DFT results

When neutral H in an interstitial position in wurtzite aluminum nitride in P6_3mc (supercell of 36 atoms) is calculated with GGA-PBE, the net spin moment of the cell is 1 μB and the largest spin moment on one atom is 0.267 μB. We ran GGA-PBEsol on Zn substituting for Cu (site 1 of 3) in Cu10Hg2Sb4S13 in I-42m (1 in 10) and found that its substitution energy is -0.55 eV. When a neutral vacancy on the Ge sublattice in pyrochlore indium germanate (supercell of 44 atoms) is calculated with vdW-DF, the net spin moment of the cell is 4 μB and the largest spin moment on one atom is 0.561 μB. We ran Stillinger-Weber (force field) on Cd3HgS4 in Cm and found that its volume is 24.9 Å³/atom. When tetragonal magnesium chromite (MgCr2O4) in I4_1/amd is calculated with r²SCAN, the largest spin moment on one atom is 2.834 μB. Measurements on it find an ordered moment of 1.94 μB (for Cr, neutron diffraction). We ran GGA-PBEsol on the (010) surface plane of monoclinic InGa2AlP4 in Cm (d_slab = 5.9 Å) and found that its mean distance to the nearest neighbour is 2.353 Å, its distance between the film's outermost nuclei is 4.484 Å and its shortest distance between two atoms is 2.297 Å. We ran GGA-PBE on a neutral Br vacancy in NaLiClBr in R3m (28-atom cell) and found that its mean outward shift of the defect site's first shell of neighbours is -0.018 Å and its largest shift of a host atom is 0.151 Å. When the (11-20) surface of GaAl4As3Sb2 in R3m (8.3 Å film) is calculated with HSE, the electron affinity is 3.92 eV. We ran PBE+D3(BJ) on a two-dimensional structure of rhombohedral antimony sulfide (Sb2S3) in R-3m (1-layer-thick film) and found that its ionization energy is 5.81 eV. We ran GGA-PBEsol on cubic Pt3Au in Pm-3m and found that its density is 20.99 g/cm³, its mean distance to the nearest neighbour is 2.797 Å, its lattice constant a is 3.955 Å, its mean distance from Pt to its 12 nearest neighbours is 2.797 Å and its mean distance from Au to its 12 nearest neighbours is 2.797 Å. When a Mn substitutional on Zn (site 1 of 3) in monoclinic ordered Mg0.25Zn0.75O in Cm (doped at 1 in 12, biaxially strained by -2.4% in the (11-20) plane) is calculated with PBEsol+U (remark: doubtful), the calculated widest gap near the Fermi level is 0.485 eV. When Mg0.25Zn0.75O (alloy, P63mc) is measured, the band gap is 3.83 eV (film, optical absorption). When an Al substitutional on In (4-fold site) in tetragonal indium monotelluride (6.25% Al doping) is calculated with GGA-PBEsol, the calculated gap between filled and empty levels is 0.000 eV.